Simulation summary

| Crystal | Symmetry | System | lab value | Method | Theoretical bandgap energy [eV] |
|---|---|---|---|---|---|
| monoclinic ZnSn2O2Cl2 | C2/m | - | - | PBEsol+D3(BJ) | 2.3 |
| tetragonal TaHfBa2O6 | P4/mmm | +2% biaxial strain in the (110) plane | - | GGA-PBEsol | 0.0 |
| monoclinic C10H4N4S4 | P2_1/c | - | optical gap = 2.61 eV (powder, diffuse reflectance) | r²SCAN | 1.7 |
| rhombohedral boron monoselenide | R-3m | - | - | HSE06+D3 | 2.8 |
| RuAg2Cu3 | P3m1 | - | - | r²SCAN-L | 0.0 |
| triclinic C16H12O2S9 | P-1 | - | - | DD-PBE0 | 2.7 |
| zinc metagermanate ilmenite | - | -1.5% biaxial strain in the (11-20) plane | - | DFT-LDA | 2.5 |
| octafluoronaphthalene (C10F8) | - | +2.4% uniaxial strain along [010], other dimensions held | - | HSE06+D3(BJ) | 4.1 |
| rhombohedral C6H18B3Cl6N3Ge3 | R3c | - | - | r²SCAN+D3(BJ) | 5.2 |
| orthorhombic Bi2Se3 | Pnma | +1.5% uniaxial strain along [010], other dimensions held | unstrained Bi2Se3 (tetradymite, R-3m): band gap = 0.27 eV (298 K) | HSE | 1.5 |
| orthorhombic CrFCl2 | Immm | - | - | r²SCAN+rVV10 | 1.7 |
| monoclinic C12H16CdN2Se8 | C2/m | - | - | r²SCAN+D3(BJ)-ATM | 1.1 |
| PbZn4S2Te3 | Cm | on the lattice of CdZn4S2Te3 | - | GGA-PBEsol | 1.3 |
| hexagonal Co6TiGe6 | P6/mmm | - | - | HSE | 0.0 |
| orthorhombic Ni3Pd3Fe2 | Pmmm | -3% biaxial strain in the (001) plane, other dimensions held | - | HISS | 0.0 |
| trigonal BiNa2RbHg3As | P3m1 | - | - | HSE | 0.0 |
| RuFeP4 | P2/m | +2% biaxial strain in the (001) plane | - | HSE | 1.0 |
| trigonal GaInP2 | P3m1 | -1.5% biaxial strain in the (0001) plane | unstrained Ga0.5In0.5P (alloy, F-43m): band gap = 1.9 eV (298 K, direct, random alloy (disordered Ga/In)) | HSE | 1.6 |
| cubic AlPtMn6 | Pm-3 | - | - | GGA-PBEsol | 0.0 |
| tetragonal Sc2Sr3O7 | I4/mmm | +1.5% biaxial strain in the (001) plane | - | r²SCAN | 0.0 |
| rhombohedral Ac2SH4 | R-3m | - | - | DSH | 4.0 |
| monoclinic RuLaGeSi | P2_1/m | - | - | PBEsol+DMFT | 0.0 |
| hexagonal SrHOF | P6_3mc | - | - | revM06 | 8.1 |
| rhombohedral SnGe6Se3Te4 | R3m | -0.75% biaxial strain in the (0001) plane | - | optB88-vdW | 0.3 |
| rhombohedral ZnCd6S2Se5 | R3m | -3.6% biaxial strain in the (0001) plane, other dimensions held | - | HSE | 1.7 |
| monoclinic C18H8N4O2 | C2/m | at 2 GPa | - | DD-r²SCANH | 3.6 |
| Mo3Se4 | R-3 | - | band gap = 0 eV (Chevrel phase, a metal, no gap) | GFN1-xTB (tight binding) | 0.0 |
| NiAs-type niobium monosulfide | P6_3/mmc | at 7.5 GPa | - | r²SCAN | 0.0 |
| monoclinic Ga2In3P2Sb3 | C2 | - | - | TPSS | 0.2 |
| trigonal Pt3NbS3Se5 | P3m1 | +2.25% uniaxial strain along [0001], other dimensions held | - | r²SCAN | 0.0 |
| monoclinic CuZnGa2In2O8 | Pm | -2% uniaxial strain along [010] | - | PBEsol+DMFT | 2.5 |
| hexagonal dipotassium disulfide | P-62m | - | - | AM05 | 1.5 |